Ge1 Si1 Sn1 in P3m1 by GGA-PBE → DOS near E_F (about ±0.4 eV) 0.074 states/eV per atom
(110) Al3 Rh1 surface in P4/mmm, 10.1 Å thick film by GGA-PBE → DOS near E_F (about ±0.2 eV) 0.606 states/eV per atom
(100) Fe1 Ni2 Pd2 Pt1 surface in C2, 4.3 Å thick film by GGA-PBEsol → net magnetic moment μ 0.91 Bohr magnetons per atom
Al1 F6 K2 Na1 in Fm-3m by r2SCAN+rVV10 → calculated largest spacing between adjacent energy levels near the Fermi level 8.149 eV, calculated energy gap between occupied and unoccupied states 8.149 eV
(10-10) Pt1 Te2 surface in P-3m1, 10.5 Å thick film by GGA-PBE → DOS near E_F (about ±0.2 eV) 0.480 states/eV per atom
In2SeS in P-3m1, sheet, 2 layers by PBEsol+D3 → conduction band minimum below the vacuum level 4.91 eV
(111) L12 LaPd3 surface, 4.9 Å thick film by GGA-PBE → nearest-neighbor distance averaged over all atoms 2.853 Å, slab thickness between the outermost nuclei 2.850 Å, shortest interatomic contact 2.801 Å
(111) cubic Ca2Si surface, 4.1 Å thick film by PET-OMAD-S (machine-learned potential) → surface formation energy 0.49 J/m²
Nb1 Se3 Te1 W1 in P3m1 by rev-vdW-DF2 (remark: doubtful: the average over energy may be far from the value at the Fermi level itself, and can even change the other way) → DOS near E_F (about ±0.4 eV) 0.471 states/eV per atom
(11-20) ordered Cd0.5Hg0.5Te surface in P3m1, 9.2 Å thick film by GGA-PBE → ionization energy 5.14 eV
K2 Nb1 O6 Sb1 in Pmm2, Sr replacing K (Sr_K), substituted fraction x = 1/8 by r²SCAN → energy of substitution -2.79 eV
L12 MnNi3 in Pm-3m, (111) surface, 6.2 Å film by GGA-PBE → DOS near E_F (about ±0.2 eV) 1.165 states/eV per atom, near-E_F spin polarization -46.32 %, maximum spin magnetic moment on a single atom 3.647 μ_B
L21 ScCu2In, Mn replacing Cu (Mn_Cu), substituted fraction x = 1/16 by GGA-PBEsol → energy of substitution 1.13 eV
S1 Se1 W1 in P-6m2, Sb replacing S (Sb_S), substituted fraction x = 1/8 by GGA-PBEsol → calculated largest spacing between adjacent energy levels near the Fermi level 0.659 eV, calculated energy gap between occupied and unoccupied states 0.000 eV; vs experiment: S1 Se1 W1 (P3m1): optical gap 1.89 eV (film, 1 layer, 4 K, reflectance contrast and photoluminescence)
NbReSi4 in P-1 by GGA-PBEsol → calculated VBM–CBM gap 0.00 eV
zinc-blende Si0.5Ge0.5 by PET-MAD-S 1.6 (machine-learned potential) → volume per atom 21.4 Å3/atom
ordered Sn0.125Ge0.125Si0.75O2 in C2/m by GGA-PBEsol → hole effective mass (harmonic mean over directions) 1.289 m_0, SnSi3O8–GeSi3O8 mixing energy (C2/m endmembers as reference) 10.45 meV per atom
Ge2CO2 in I-4m2 by SCAN → hole effective mass (harmonic mean over directions) 0.632 m_0
Au2 Ca2 Pb1 in P4/mbm by GGA-PBEsol → calculated VBM–CBM gap 0.00 eV
ordered Cd0.2Zn0.8S in Cm by HSE06@PBE → calculated largest spacing between adjacent energy levels near the Fermi level 2.511 eV, calculated energy gap between occupied and unoccupied states 2.511 eV; vs experiment: Cd0.2Zn0.8S (alloy, F-43m): band gap 3.25 eV (film, 190 nm, optical absorption)
Mg4 P2 Se1 in P4/mmm by PBE+D3(BJ) → DOS near E_F (about ±0.4 eV) 0.380 states/eV per atom
beta-GaSe, ultrathin sheet, 3-layer-thick film by LDA → CBM effective mass 0.12 m_0
Bi1 Sb1 Se4 Tl2 in C2/m by GGA-PBEsol → incompressibility 44 GPa
I1 P1 Pb1 Sr1 in R3m, ultrathin sheet, 1 layer thick by HSE03 → calculated VBM–CBM gap 1.51 eV
3C-SiC in F-43m by r²SCAN (remark: doubtful: it includes the strain energy of another functional's geometry) → formation energy -0.36 eV atom⁻¹; vs experiment: formation enthalpy -65.3 kJ/mol (cubic, beta, 298.15 K)
ordered Al0.75In0.25Sb in P-43m, neutral interstitial O (O_i), 32-atom cell, chemical potentials of the pure elements by GGA-PBEsol → formation energy E_f -2.10 eV
ZrS2, neutral Zr vacancy in a sheet, 36-atom cell by r²SCAN → ionization energy 6.58 eV
fcc Ti, Zn substitutional (Zn_Ti), substituted fraction x = 1/27 by GGA-PBE → energy of substitution -0.51 eV
(100) O4 Ta1 Y1 surface in I-4m2, 8.0 Å thick film by GGA-PBE → ionization energy 6.55 eV
(010) As4 Hf1 Mo1 surface in Cm, 5.0 Å thick film by GGA-PBEsol → surface formation energy 1.67 J/m²
ordered Sc0.5In0.25Al0.25N in C2/m by PET-MAD-S 1.6 (machine-learned potential) → Hill-averaged shear modulus G_H 138.0 GPa, aggregate Young's modulus Y (VRH) 339.1 GPa
A15 Nb3Al, Zr replacing Nb (Zr_Nb), doped with 8.33% zirconium by r²SCAN → lattice parameter along the a axis 5.210 Å, mean dopant-site bond length (CN = 14) 3.055 Å, volumetric strain based on volume per atom 1.762 %